Na6U2Mo4O21 (P-1): theory against experiment

Volume. Calculations give 14.12 Å³/atom with r2SCAN. Experiment gives 14.33 Å³/atom (diffraction).